| Crystal | Space group | System | Method | Remark | Result | measured |
|---|---|---|---|---|---|---|
| As1 Cu2 Li1 S4 | I-42m | - | r²SCAN | - | formation energy per atom -0.51 eV/atom | - |
| LiTb2RuO6 | P21/c | - | r2SCAN+rVV10 | - | ρ_calc 7.74 g/cc; energy above the lowest-energy combination of other phases -28 meV atom⁻¹ | - |
| Zr2Rh5Ga | P4/mmm | (100) surface | r²SCAN | - | surface energy σ 2.28 J/m2 | - |
| Au4 Cu3 Pd1(110) slab | P4/mmm | - | r²SCAN | - | WF 4.97 eV | - |
| Sr3Al2Ge2 | Immm | (001) surface | r²SCAN | - | surface energy σ 0.44 J/m2 | - |
| Y7ScO12 | C2/c | - | r²SCAN | - | shear modulus of elasticity 67 GPa; modulus of elasticity in tension 176 GPa | - |
| Ho2V2O7 pyrochlore | - | - | r2SCAN+U+rVV10 | 4f moments left out | net spin moment 0.18 μ_B/atom | - |
| F6 Li1 Rb2 Sc1 | Fm-3m | - | HSE06 | - | theoretical minimum direct energy gap 9.39 eV | - |
| F5 Sb1 Sr1 | Pbcm | - | HSE06 | - | theoretical minimum direct energy gap 6.31 eV | - |
| hübnerite (MnWO4) | - | - | r2SCAN+U | - | formation energy per atom -2.25 eV/atom | formation enthalpy -1305 kJ/mol (monoclinic, 298 K) |
| Co1 Eu1 Ge3 | I4mm | - | r²SCAN | - | formation energy per atom -0.45 eV/atom | - |
| alpha-Cu2V2O7 | - | - | r²SCAN | - | compression modulus 81 GPa | Cu2V2O7 (C2/c): bulk modulus 53.9 GPa (single crystal, single-crystal X-ray diffraction in helium) |
| Fe2 Ga3 Mn1(131) slab | Cmmm | - | r²SCAN | - | surface energy σ 1.24 J/m2 | - |
| Ga3 Mg1 Ti5 | P63/mcm | - | r²SCAN | - | formation energy per atom -0.41 eV/atom | - |
| Ga2Te5 | I4/m | - | r2SCAN+rVV10 | - | V/N 31.4 Å³ per atom | - |
| K2 Mo3 O10 | C2/c | - | G0W0 from r2SCAN, before the exciton | - | theoretical G₀W₀ quasiparticle gap (excitonic effects neglected) 5.74 eV | - |
| Bi2 F7 Tl1(100) slab | P21/c | - | r²SCAN | perhaps lowered by a distortion | surface energy σ 0.22 J/m2 | - |
| Fe7 Ni5 | P4/mmm | - | r²SCAN | - | V/N 11.3 Å³ per atom | - |
| Pt3 Th1 | P63/mmc | - | r²SCAN | - | formation energy per atom -1.14 eV/atom | - |
| BiInTe | Pnma | start: r²SCAN | GW (G0W0 from r2SCAN) | - | theoretical bandgap energy 1.04 eV | - |
| rock-salt GeSe | Fm-3m | - | r²SCAN | - | formation energy per atom -0.14 eV/atom | GeSe (Pnma): formation enthalpy -50.3 kJ/mol (298.15 K, fluorine combustion calorimetry) |
| Mn3 Se6 Si2 | P-31c | - | r2SCAN+rVV10 | - | ρ_calc 4.76 g/cc; energy above the lowest-energy combination of other phases -2 meV atom⁻¹; cohesion energy 4.01 eV/atom | - |
| half-Heusler MgCuSb | F-43m | - | r2SCAN+rVV10 | - | formation energy per atom -0.33 eV/atom | - |
| SbAs3Te6 | P21/m | - | AMSET (on r2SCAN's bands) | - | electron mobility (μe) of the cell's absorber 153.7 cm²/(V s); μp in the cell 74.4 cm²/(V s) | - |